Simulation summary

TaNb5N6 [No. 189], (10-10) surface plane, 13.3 Å film by MACE-MPA-0 (machine-learned potential) -> E_surf 2.45 J m⁻²
TiPtSi2 [No. 31], (010) surface plane, 16.4 Å film by PBE+rVV10L -> average DOS within approximately ±0.2 eV of the Fermi level 0.504 states/eV per atom
Al3PAsSb [No. 156], Sn on the P site, 1 in 4 by r2SCAN -> lattice parameter along the a axis 4.104 angstrom, unit cell dimension c 10.21 angstrom, ⟨dNN⟩ (dopant site, 4-fold coordination) 2.598 angstrom, relative change in mean atomic volume 2.908 %
PtPdSi2 [No. 26], neutral Pd on the Si site (next to 4 Pd, 2 Pt and 2 Si), 32-atom cell by PBE -> average outward movement of the atoms coordinating the defect site 0.074 angstrom, maximum atomic displacement in the host lattice 0.289 angstrom
InSc2N3 [No. 38], Zn on the In site (site 1 of 2), 1 in 4 by WC (remark: doubtful) -> M_tot per cell 0.499 μB, largest local magnetic moment (spin contribution) 0.113 μB
NaCrSe2 [No. 166] by HSEsol -> net spin moment 0.75 μ_B/atom [observed: saturation moment per atom 0.75 μB (single crystal, in a saturating field, 2 K, SQUID magnetometry)]
TiNbGe4 [Amm2], (010) surface, 3.7 Å film by r2SCAN -> work function Φ 4.64 eV
ThReB4 [Cmmm], (010) surface, 4.8 Å film by r2SCAN -> E_surf 2.50 J m⁻²
RuNiSi2 [No. 4] by PBEsol (remark: without LO-TO splitting) -> highest phonon wavenumber at q = 0 (without LO–TO splitting) 442 cm-1
HfVS4 [No. 10] by PBE+D3(BJ) -> average DOS within approximately ±0.2 eV of the Fermi level 0.455 states/eV per atom, spin polarization near EF 85.32 %, largest local magnetic moment (spin contribution) 1.034 μB
Cd2Zn2Se2TeS [No. 156], neutral Zn vacancy (next to 3 S and 1 Se), 32-atom cell by PBEsol (remark: doubtful: the moment doesn't fit the electron count, so bands are partly filled on this k-mesh) -> M_tot per cell 0.547 μB, largest local magnetic moment (spin contribution) 0.058 μB
Ni2GeSi [No. 4], (100) surface plane, 4.5 Å film by PBE -> average DOS within approximately ±0.2 eV of the Fermi level 0.412 states/eV per atom